Calculated properties

Task: estimate the rev-vdW-DF2 result for Mo4Se6TeS (space group P1).
Answer: density of electronic states g(E) within roughly 0.4 eV on either side of the Fermi level 0.308 states/eV per atom

Q: What does MS-B86bl give for InNi8 (space group #139) ((001)-layered antiferromagnetic order)?
A: The density of electronic states g(E) within roughly 0.4 eV on either side of the Fermi level is 1.737 states/eV per atom and the largest atomic spin magnetic moment is 0.158 Bohr magnetons.

Task: estimate the r2SCAN+rVV10 result for PtGe4 (space group P3121).
Answer: density of electronic states g(E) within roughly 0.4 eV on either side of the Fermi level 0.232 states/eV per atom

Q: What does PBEsol+SOC give for CaPd8Sn4Sr (space group #97)?
A: The density of electronic states g(E) within roughly 0.4 eV on either side of the Fermi level is 0.424 states/eV per atom.

Task: estimate the HSE06 result for Ag2Ge3HgYb3 (space group #8).
Answer: density of electronic states g(E) within roughly 0.4 eV on either side of the Fermi level 0.560 states/eV per atom

Task: estimate the r2SCAN result for Nb2AlGa (space group P2/c).
Answer: density of electronic states g(E) within roughly 0.4 eV on either side of the Fermi level 0.337 states/eV per atom

Task: estimate the TM result for Fe15Pt (space group #221) (uniaxial [001] strain of +1%).
Answer: density of electronic states g(E) within roughly 0.4 eV on either side of the Fermi level 0.820 states/eV per atom, spin polarization near the Fermi level 16.93 % and largest atomic spin magnetic moment 2.444 Bohr magnetons

Q: What does MS-PBEl give for Fe11Si5 (space group #221)?
A: The density of electronic states g(E) within roughly 0.4 eV on either side of the Fermi level is 0.579 states/eV per atom, the spin polarization near the Fermi level is 65.13 % and the largest atomic spin magnetic moment is 2.771 Bohr magnetons.

Q: What does rVV10 give for C10H4Bi2S2 (space group #14) (-1% (001) biaxial strain)?
A: The density of electronic states g(E) within roughly 0.4 eV on either side of the Fermi level is 0.105 states/eV per atom, the energy difference ΔE with respect to the unstrained lattice is 0.660 meV atom⁻¹ and the ⟨σ∥⟩ (tension positive) is -0.684 GPa.

Q: What does LDA give for ordered Ta0.375Nb0.625N (space group #187) (P-6m2 ordering, 19% unlike pairs)?
A: The density of electronic states g(E) within roughly 0.4 eV on either side of the Fermi level is 0.137 states/eV per atom.

Q: What does HSE06 give for Sr3Ta2TiO9 (space group P-3m1) (-1.6% uniaxial strain along [11-20])?
A: The density of electronic states g(E) within roughly 0.4 eV on either side of the Fermi level is 0.193 states/eV per atom, the energy difference ΔE with respect to the unstrained lattice is 2.362 meV atom⁻¹ and the uniaxial stress (tension positive) is -3.783 GPa.

Task: estimate the r2SCAN result for O4V2Zn (space group #160) ((11-20)-layered antiferromagnetic order) (remark: doubtful: the cells may be in different spin or electronic states, so their differences needn't come from the stated change).
Answer: density of electronic states g(E) within roughly 0.4 eV on either side of the Fermi level 0.363 states/eV per atom, spin polarization near the Fermi level 22.32 % and largest atomic spin magnetic moment 1.333 Bohr magnetons
Experimentally, O4V2Zn (Fd-3m) has an ordered moment of 0.65 μB (for V, in the slightly tetragonal phase below 51 K, at 1.8 K, by neutron diffraction, on a powder).